formula	space group	system	measured	theory	remark	result
zinc-blende InSb	F-43m	(110) surface, 9.2 Å film	electron affinity = 4.59 eV (single crystal, (110) face, photoelectric threshold minus gap)	rev-vdW-DF2	-	electron affinity 4.06 eV
ordered In₀.₂₅Ga₀.₇₅Se	P2₁/m, no. 11	2D slab, N = 2 layers	-	r2SCAN+D3(BJ)	-	ionization potential 5.83 eV
ordered In₀.₅Ga₀.₅Se	R3m, no. 160	2D slab, N = 4 layers	-	r2SCAN+D3(BJ)	doubtful	ionization potential 5.01 eV
In7PAs6	R3	Pb substituting for In (site 1 of 3), 1 in 14	-	HSEsol	-	calculated gap between filled and empty levels 0.000 eV
Br1 Mg2 P1	R3m, no. 160	Ge substitutional on P, 1 out of 7	-	PBE	-	lattice constant a 4.302 Å; lattice constant c 21.59 Å; mean distance from the doped site to its 4 nearest neighbours 2.612 Å; change in volume per atom 1.646 %
Ti2CN	P-3m1	(11-20) surface, 9.0 Å film	-	revPBE	-	density of states within about 0.2 eV of the Fermi level 0.595 states/eV per atom
silver hydrogen fluoride	R3̄m, no. 166	(112̄0) surface plane, d_slab = 7.4 Å	-	HSE03	-	calculated band gap 3.60 eV
ordered Hf₀.₅Ti₀.₅O₂	Pc, no. 7	-	Hf0.5Ti0.5O2 (orthorhombic, Pbcn): optical gap = 3.42 eV (film, annealed, indirect allowed transition, XPS Hf:Ti 0.38:0.62, optical absorption)	HSE06	-	calculated widest gap near the Fermi level 4.775 eV; calculated gap between filled and empty levels 4.775 eV
niobium(IV) selenide	-	As substitutional on Se in a sheet, with 12.5% arsenic	-	optB88-vdW	doubtful	work function 5.48 eV
Al1 Ga1 Mg1 O4	Imma, no. 74	neutral Al monovacancy, supercell size: 28 atoms	-	PBEsol	-	net spin moment of the cell 3.001 μB; largest spin moment on one atom 0.393 μB
ordered Zr₀.₅Ti₀.₅O₂	P2₁, no. 4	(001) surface plane, d_slab = 5.1 Å	bulk Zr0.5Ti0.5O2 (alloy, Pbcn): band gap = 3.65 eV (diffuse reflectance at room temperature)	vdW-DF-cx	-	calculated band gap 2.67 eV
Ag2 Cd1 Li1	Fm3̄m, no. 225	(110) surface plane, d_slab = 7.0 Å	-	r2SCAN+D3(BJ)	doubtful: it includes the strain energy of another functional's geometry	surface energy 1.04 J/m²